How well do first-principles methods describe KCdB3O6 (C2/c)?

Volume
- calculated, r2SCAN: 12.97 Å³/atom
- experiment: 12.95 Å³/atom (298 K, diffraction)